CaMgSi2P4 [I-4] | DFT-r2SCAN | harmonic average of the effective mass of holes over crystal directions: 0.522 m_0
MgZn3S3Se [P3m1], (11-20) surface, 7.8 Å film | DFT-PBEsol | conduction band minimum below the vacuum level: 3.5 eV
(101) Ga2Te5 surface [I4/m, No. 87], 15.4 Å film | N12-SX | theoretical electronic band gap: 1.5 eV; vs experimental value: Ga2Te5 (I4/m): smallest direct gap = 1.36 eV (film, optical absorption corrected for scattering)
MgCd7S4Se4 [P1], neutral Cd vacancy (site 3 of 7), 32-atom cell | DFT-r2SCAN | mean outward NN displacement Δr around the defect: -0.064 Å | max. displacement of host atoms: 0.187 Å
La3BiO6 [R-3, No. 148], praseodymium-on-lanthanum substitution, 1 in 12 | DFT-PBEsol | total magnetization of the cell: 2 Bohr magnetons | maximum local spin moment: 1.853 Bohr magnetons
(010) beta-YF3-type GdF3 surface, 7.0 Å film | DFT-PBEsol | maximum local spin moment: 6.876 Bohr magnetons
(100) ScZrSe surface [P4/nmm, No. 129], 11.3 Å film | DFT-PBEsol | theoretical electronic band gap: 0.0 eV
FeCoPd2 [I4/mmm, No. 139] | EAM (force field) | lowest ω_opt(Γ) (< 0 if imaginary): 131.2 cm⁻¹
WMo3S2Te6 [Imm2], neutral Te vacancy (next to 3 Mo), 24-atom cell | rVV10 (remark: doubtful: the cell isn't fully relaxed) | total magnetization of the cell: 1.007 Bohr magnetons | maximum local spin moment: 0.305 Bohr magnetons
RuInI6 [C2, No. 5] | DFT (LDA) | maximum local spin moment: 0.590 Bohr magnetons
Sc5Ir3 [P63/mcm], neutral Sc vacancy (3-fold site), 32-atom cell | DFT-PBEsol | electronic density of states near the Fermi level (within about 0.4 eV): 0.753 states/eV per atom
W2IrCo [P4/mmm, No. 123], nickel-on-cobalt substitution, 1 in 8 | SevenNet-0 (machine-learned potential) | energy of substitution: -0.3 eV
Ta2NbSiC4 [P3m1] | HISS | electronic density of states near the Fermi level (within about 0.4 eV): 0.318 states/eV per atom
HfZrS2Se2 [P21/m, No. 11], neutral hafnium vacancy, 24-atom cell, from the pure elements | LAK (remark: doubtful: it includes the strain energy of another functional's geometry) | energy of formation: 6.4 eV
D019 WIr3 [P63/mmc, No. 194], rhodium-on-iridium substitution, 1 in 18 | DFT-HSE06 | electronic density of states near the Fermi level (within about 0.4 eV): 0.440 states/eV per atom
CaPd2In7 [I4/mmm, No. 139], neutral indium vacancy (10-fold site), 30-atom cell | DFT-HSE06 | electronic density of states near the Fermi level (within about 0.4 eV): 0.366 states/eV per atom
Hf2Zr3TiFeSe2 [Cm, No. 8] | AM05 (remark: doubtful: it includes the strain energy of another functional's geometry) | E_mix (ref. Hf3Zr3FeSe2 and Zr3Ti3FeSe2, both P31m): 21.84 meV per atom
Ta2RuSi2 [C2/m] | DFT-r2SCAN | lattice constant a: 9.804 Å | lattice constant b: 3.836 Å | lattice parameter c: 9.066 Å
CsRbPuO2Br4 [Cm, No. 8] | MACE-MPA-0 (machine-learned potential) (remark: doubtful: the cell and its end members may not have kept one structure) | E_mix (ref. Cs2PuO2Br4 and Rb2PuO2Br4, both C2/m): 2.148 meV per atom
MgVO3 [Cmcm], Mn substituting for V, 1 in 8 | r2SCAN+rVV10 (remark: doubtful: it includes the strain energy of another functional's geometry) | energy of substitution: 3.4 eV
Ti3Nb3GeSi2 [P-62m, No. 189] | rev-vdW-DF2 (remark: doubtful: it includes the strain energy of another functional's geometry) | ΔE_f: -0.6 eV per atom
(100) Sn3Ge2Si surface [I-4m2, No. 119], 4.3 Å film, hydrogen-capped | DFT-HSE06 | conduction band minimum below the vacuum level: 3.0 eV
CaMg5Sc4 [P4/mmm, No. 123], neutral magnesium vacancy (site 2 of 3), 40-atom cell | DFT-r2SCAN | mean outward NN displacement Δr around the defect: -0.027 Å | max. displacement of host atoms: 0.092 Å
(001) CdO surface [Fm-3m, No. 225], 16.5 Å film | DFT (LDA) (remark: doubtful) | vacuum work function: 5.2 eV